Crystal & Symmetry & System & Theory & Remark & Result & experimental value \\
\hline
PdSb$_2$O$_6$ & P$\bar{3}$1m & - & r2SCAN & - & magnetic moment 0.00 μ_B/atom & - \\
Ni$_2$Pd$_3$ & P4/nmm & - & PBEsol & - & computed E$_g$ 0.00 eV & - \\
Ta$_7$C & P$\bar{1}$ & - & r2SCAN & - & heat of formation -0.22 eV atom⁻¹ & - \\
PbPtSe & P213 & - & r²SCAN+rVV10 & - & ρ 12.19 g/cc; crystal binding energy relative to isolated atoms 4.43 eV atom⁻¹; electronic density of states at the Fermi level N(E$_F$) 0.055 per eV per atom & - \\
Sc3CoAs2 & Pnma & - & r2SCAN & - & ρ 5.27 g/cc; ΔE vs. competing phases 69 meV/atom; crystal binding energy relative to isolated atoms 4.85 eV atom⁻¹; electronic density of states at the Fermi level N(E$_F$) 0.33 per eV per atom & - \\
ZrMoGa$_3$ & Pc & - & PBEsol & - & computed E$_g$ 0.00 eV & - \\
Ba$_4$CoO$_4$S & P3m1 & (01$\bar{1}$3) facet & r2SCAN & may be polar & surface energy per unit area 0.51 J/m^2 & - \\
CrRu$_6$Ga$_4$Al & Immm & (132) facet & r2SCAN & - & surface energy per unit area 2.10 J/m^2 & - \\
YFe3Si2 & P6/mmm & (30-31) surface & r2SCAN & - & E$_{vac}$ − E$_F$ 3.74 eV & - \\
FeAs & I4/mmm & - & r²SCAN+rVV10 & - & computed E$_g$ 0.00 eV & FeAs (Pnma): band gap = 0 eV (metallic, no gap) \\
GaVO$_4$ & I$\bar{4}$ & - & r2SCAN & - & average volume per atom 19.4 Å^3/atom & - \\
Ru2VO5 & I41/amd & - & r²SCAN+U & - & average volume per atom 12.3 Å^3/atom & - \\
TaOsSi & Pnma & - & r2SCAN & - & heat of formation -0.61 eV atom⁻¹ & - \\
LiBa$_2$Ge$_3$ & P6/mmm & - & r2SCAN & - & computed E$_g$ 0.00 eV & - \\
TeO$_3$ & Pm$\bar{3}$m & spin-paired calculation & r2SCAN & - & heat of formation -0.74 eV atom⁻¹ & TeO3 (R-3c): formation enthalpy = -348 kJ/mol, or -0.902 eV/atom (298 K) \\
Mg$_2$Pd$_2$H & Cmce & (110) facet & r2SCAN & - & E$_{vac}$ − E$_F$ 3.58 eV & - \\